Simulation summary

| formula | space group | case | functional | remark | result | measured |
|---|---|---|---|---|---|---|
| Bi3SbS3Te3 | - | sheet | r2SCAN | - | calculated min. direct gap 1.326 eV | - |
| trigonal HfZrTi2Nb2N6 | No. 156 | +2.4% biaxial strain in the (0001) plane, other dimensions held | PBEsol | doubtful | strain-induced change in total energy 23.32 meV atom⁻¹ | - |
| hexagonal ordered Ta0.5Nb0.5C | No. 187 | -1.5% biaxial strain in the (0001) plane | WC | - | volume per atom 11.1 Å3/atom | - |
| monoclinic Ba4InNbO8 | No. 12 | - | PBE | doubtful | hole effective mass (harmonic mean over directions) 1.864 m_e | - |
| tetragonal Fe3Ni3Cd2C2 | No. 99 | - | PET-OMat-S (machine-learned potential) | - | E_form 0.06 eV per atom | - |
| trigonal BaSrHgP2 | No. 156 | - | PBEsol | - | E_form -0.73 eV per atom | - |
| vanadium(III) oxide chloride | - | sheet, -2% biaxial strain in its plane | r2SCAN | - | total magnetic moment per atom 0.67 μB per atom | - |
| CdBiO2Cl | - | sheet | WC | - | ionization potential 6.65 eV | - |
| rhombohedral ordered Mg0.5Zn0.5O | No. 166 | +2% biaxial strain in the (0001) plane, other dimensions held | RPBE | - | conduction-band effective mass 0.24 m_e | - |
| trigonal ordered In0.5Ga0.5Se | No. 156 | +0.75% biaxial strain in the (0001) plane | PBE+D3(BJ) | - | volume per atom 27.1 Å3/atom | - |
| beta-trilithium phosphate | No. 31 | +0.75% biaxial strain in the (100) plane | PBE | - | volume per atom 10.0 Å3/atom | unstrained Li3PO4 (Pmn21): volume = 9.72 Å³/atom (diffraction) |
| BiSbTe3 | - | sheet | LDA | - | calculated min. direct gap 1.008 eV | - |
| tetragonal BTO | No. 99 | - | GW (G₀W₀@PBE) | - | calculated energy gap 3.32 eV | band gap = 3.3 eV (tetragonal) |
| HfZrCl8 | P2 | +1.5% biaxial strain in the (001) plane | HSE06@PBE | - | calculated energy gap 5.24 eV | - |
| L12 NiAu3 | - | +3% uniaxial strain along [110] | SCAN | - | calculated energy gap 0.00 eV | - |
| tetragonal B2PAs | No. 115 | - | PBEsol | - | volume per atom 12.6 Å3/atom | - |
| orthorhombic Ni5CuAl6 | No. 65 | - | MACE-MPA-0 (machine-learned potential) | - | E_form -0.59 eV per atom | - |
| rock-salt hafnium mononitride | No. 225 | - | PET-OMat-S (machine-learned potential) | - | polycrystalline shear modulus in the Voigt-Reuss-Hill approximation 135.1 GPa; Hill Young's modulus E_H 344.3 GPa; C11 521.8 GPa; C12 120.9 GPa; C44 103.2 GPa; isotropic Poisson ratio (VRH) 0.275 | shear modulus = 202 GPa (cubic), Young's modulus = 464 GPa (NaCl type), C11 = 679 GPa (295 K, neutron scattering), C12 = 119 GPa (rock salt), C44 = 150 GPa (295 K, neutron scattering), Poisson's ratio = 0.25 (cubic) |
| W3MoGeSi7 | Cm | +2.4% biaxial strain in the (001) plane | r2SCAN | - | first-shell Ge bond distance (max.) 2.728 Å; ε_⊥ (normal to the (001) plane) -0.990 % | - |
| trigonal WMo3S3Se5 | No. 156 | - | GFN1-xTB (tight binding) | doubtful: it relaxed to a cell whose proportions differ from the given one's by over 8% | hole effective mass (harmonic mean over directions) 0.857 m_e | - |
| trigonal Al3PAs2 | No. 156 | - | GFN1-xTB (tight binding) | - | lowest optical-branch frequency at the BZ center (negative for an imaginary mode) 37.59 cm^-1 | - |
| trigonal AgInPCl | No. 156 | - | PBE | doubtful | direction-averaged optical dielectric constant 7.612 | - |
| monoclinic PtPd4CoSi3 | No. 6 | - | RPBE | - | volume per atom 14.4 Å3/atom | - |
| ZrSiO4 | F-43m | - | LDA | without LO-TO splitting | highest phonon wavenumber at q = 0 (without LO–TO splitting) 1068 cm^-1 | ZrSiO4 (zircon, tetragonal, I41/amd): highest zone-centre phonon = 1008 cm⁻¹ (Raman spectroscopy) |
| zircon-type ScPO4 | I41/amd | +1.5% uniaxial strain along [110], other dimensions held | PBEsol | doubtful | conduction-band effective mass 2.45 m_e | - |
| orthorhombic titanium monosilicide | No. 65 | +2% biaxial strain in the (001) plane | PBE | without LO-TO splitting | highest phonon wavenumber at q = 0 (without LO–TO splitting) 347 cm^-1 | - |
| trigonal MgCd3Zn4O8 | No. 156 | +2% biaxial strain in the (0001) plane | MACE-MPA-0 (machine-learned potential) | - | volume per atom 14.3 Å3/atom | - |
| B3 aluminum arsenide | - | -1.5% biaxial strain in the (001) plane | GFN1-xTB (tight binding) | - | strain-induced change in total energy 2.448 meV atom⁻¹; average in-plane normal stress (+ tensile, − compressive) -1.253 GPa | - |
| tetragonal Al3As2Sb | No. 119 | - | LDA | - | C13 49.63 GPa; C33 101.0 GPa; C44 48.78 GPa; isotropic Poisson ratio (VRH) 0.260; empirical Vickers hardness estimate 5.801 GPa; longitudinal sound velocity v_l (polycrystalline) 5.426 km s⁻¹ | - |
| orthorhombic WCu | No. 67 | - | PBEsol | doubtful: it includes the strain energy of another functional's geometry | E_form 0.25 eV per atom | - |
| InAl2AsP2 | Cm | - | LDA | - | calculated min. direct gap 1.587 eV | - |
| monoclinic ordered Si0.5Ge0.125Sn0.375 | No. 3 | - | TPSS | - | volume per atom 26.0 Å3/atom | - |